Computed values

formula & symmetry & case & theory & remark & result & lab value \\
\hline
IrIn$_2$ & Fddd, no. 70 & - & MACE-MPA-0 (machine-learned potential) & - & ΔE$_f$ -0.17 eV atom⁻¹ & - \\
SnGeSi10 & P1 & - & HSE06 & - & calculated band gap 0.88 eV & - \\
B$_4$As$_2$BiSb & P-42m, no. 111 & - & PET-OMat-S (machine-learned potential) & - & mean atomic volume 16.7 Å^3/atom & - \\
AgAl & R-3m, no. 166 & neutral interstitial Ag (Ag$_{\mathrm{i}}$), 32-atom cell & PBE & - & DOS within ~0.4 eV of E$_F$ 0.318 states/eV per atom & - \\
lanthanum diantimonide & Cmce, no. 64 & - & PBE & - & cell parameter a 6.404 Å; unit cell dimension b 6.272 Å; length of lattice vector c 18.55 Å; density 6.817 g cm⁻³; average nearest-neighbor distance 3.073 Å; closest atom–atom distance 2.858 Å & a = 6.335, b = 6.213, c = 18.55 Å (300 K, synchrotron powder X-ray diffraction, on the paper's own axes) \\
SrPbBr$_2$I$_2$ & C2/m, no. 12 & - & HSE06@PBE & - & calculated band gap 3.44 eV & - \\
RuCoGeSi & - & (100) film, about 14 Å thick (on the ordered crystal's own axes), with Sn for the outermost Ge & PBEsol & - & work function Φ 4.25 eV & - \\
Mg3NF3 & Pm-3m & neutral F vacancy, 28-atom cell, from the pure elements & SevenNet-l3i5 (machine-learned potential) & - & E$_f$ 5.79 eV & - \\
silicon & - & neutral F in an interstitial position (F$_{\mathrm{i}}$), 32-atom cell, from the pure elements & LDA & doubtful: it includes the strain energy of another functional's geometry & E$_f$ -2.02 eV & - \\
CaC2-type barium peroxide(001) & - & 13.7 Å film & MACE-MPA-0 (machine-learned potential) & - & surface energy σ 0.40 J/m2 & - \\
CN2Nb2W & #156 & (11-20)-oriented surface, 4.4 Å thick film & r²SCAN & - & DOS within ~0.2 eV of E$_F$ 0.661 states/eV per atom & - \\
Ta$_3$Nb$_2$C$_5$ & C2/m, no. 12 & neutral missing C atom (v$_{\mathrm{C}}$) (site 1 of 3), 30-atom cell & PBEsol & - & mean outward relaxation of the nearest neighbours around the defect 0.073 Å; maximum host-atom displacement 0.077 Å & - \\
Sc$_3$In$_2$N$_5$ & C2/m, no. 12 & - & r²SCAN & - & cell parameter a 10.66 Å; unit cell dimension b 3.249 Å; length of lattice vector c 7.928 Å & - \\
WMoO6 & P4mm & neutral Mo interstitial, under -1.5% of biaxial strain in the (001) plane, 32-atom cell, from the pure elements & PBE & - & E$_f$ 1.97 eV & - \\
Sn$_2$SiGe$_3$ & P3m1, no. 156 & neutral missing Si atom (v$_{\mathrm{Si}}$) (next to 4 Sn), 36-atom cell & r²SCAN & doubtful & total magnetic moment per cell 0.386 μ_B; largest on-site spin moment 0.053 μ_B & - \\
W$_3$Mo$_2$Si$_{10}$ & C2/m, no. 12 & Al at the Si position (Al$_{\mathrm{Si}}$) (site 3 of 5), 5% Al & PBE & doubtful & DOS within ~0.4 eV of E$_F$ 0.152 states/eV per atom & - \\
HfNCl & Pmmn & - & r2SCAN+rVV10 & doubtful: it includes the strain energy of another functional's geometry & ΔE$_f$ -2.22 eV atom⁻¹ & - \\
GeCSi$_{10}$ & Cm, no. 8 & - & LDA & - & average distance between Ge and its 4 nearest neighbours 2.378 Å; average distance between C and its 4 nearest neighbours 2.023 Å & - \\
AuIn2 & Fm-3m & (111) surface, 7.7 Å film & PBE & - & DOS within ~0.2 eV of E$_F$ 0.479 states/eV per atom & - \\
GaAl$_4$P$_4$As(11-20) & R3m, no. 160 & 5.8 Å film & r²SCAN & - & surface energy σ 1.03 J/m2 & - \\
Cu$_6$SnGe & Pmm2, no. 25 & neutral missing Cu atom (v$_{\mathrm{Cu}}$) (site 4 of 4), 32-atom cell & PBEsol & - & DOS within ~0.4 eV of E$_F$ 0.282 states/eV per atom & - \\
CeGa$_2$Al$_2$ & I4/mmm, no. 139 & - & PET-OMat-S (machine-learned potential) & - & mean atomic volume 19.8 Å^3/atom & - \\
Ga$_2$AlPAs$_2$(11-20) & P3m1, no. 156 & 5.9 Å film & PET-OMAD-S (machine-learned potential) & - & surface energy σ 0.78 J/m2 & - \\
Sc4InN5 & R-3m & neutral In-on-Sc antisite (site 2 of 2), 30-atom cell & LDA & - & calculated widest DOS gap near the Fermi level E$_F$ 0.575 eV; calculated energy separation between the highest filled and lowest empty states 0.575 eV & - \\